In the lab, UAs (Fm-3m) shows a volume of 23.96 Å³/atom (diffraction). With PBEsol, we obtain for UAs [Pm-3m] a volume of 20.5 Å³/atom. Calculations on ordered Ta0.6Nb0.4 [I4/mmm] with PBEsol+DMFT yield a largest lasting moment of a d shell in the paramagnet of 0.140 μB and a largest instantaneous moment of a d shell of 1.736 μB. With LC-ωPBE, we obtain for the P(O) defect (2-fold site) in KN2O2SF5 [P21/m] (1/8 substitution) a calculated widest gap near the Fermi level of 7.922 eV, a calculated gap between filled and empty levels of 7.922 eV, a net spin moment of the cell of 1 μB and a largest spin moment on one atom of 0.534 μB. Calculations on the (0001) surface plane of TaIr3 [R-3m] (thickness t = 4.5 Å) with r2SCAN+SOC yield a work function of 4.90 eV. With PBEsol, we obtain for the Hf(V) defect in hexagonal vanadium diboride (1/8 substitution) a density of states within about 0.4 eV of the Fermi level of 0.394 states/eV per atom. With PBEsol, we obtain for LaSnSbO6 [P312] an elastic constant C33 of 155.9 GPa, an elastic constant C44 of 59.31 GPa, a Poisson's ratio (Hill average) of 0.322, a longitudinal speed of sound in a polycrystal of 5.845 km/s, a transverse speed of sound in a polycrystal of 2.995 km/s and an elastic Debye temperature of 412.1 K. With HSE06, we obtain for ordered MgSi0.5Ge0.5PAs [C2] a volume of 22.6 Å³/atom. Calculations on the As(S) defect in CsLaS2 [R-3m] (1/14 substitution) with r2SCAN yield a net spin moment of the cell of 0.999 μB and a largest spin moment on one atom of 0.337 μB. With LDA, we obtain for TaNbCSe2 [Cm] a density of states within about 0.4 eV of the Fermi level of 0.241 states/eV per atom. Calculations on the (001) surface of Ni2GeSi [P21/m] (11.3 Å film) with LDA yield a calculated band gap of 0.00 eV. Calculations on the Ni(Al) defect in monoclinic aluminum niobate (1/6 substitution) with r2SCANh yield a calculated gap between filled and empty levels of 2.127 eV, a net spin moment of the cell of 1 μB and a largest spin moment on one atom of 0.949 μB. With GW (G0W0 from PBEsol), we obtain for the (100) surface plane of MgLaNO [Pca21] (thickness t = 8.5 Å) a calculated smallest direct gap of 2.902 eV. With HSEsol, we obtain for Pd9CuSn2 [P4/mmm] a density of states within about 0.4 eV of the Fermi level of 0.547 states/eV per atom. Calculations on Bi2SSe2 [R3m] with r2SCAN+D3(BJ) yield a calculated smallest direct gap of 0.890 eV. With HSE06, we obtain for a (10-10) film of TiCr2 (~8 Å thick) a work function of 3.97 eV. Calculations on Pt5Cu7 [C2/m] with HSE06 yield a density of states within about 0.4 eV of the Fermi level of 0.352 states/eV per atom.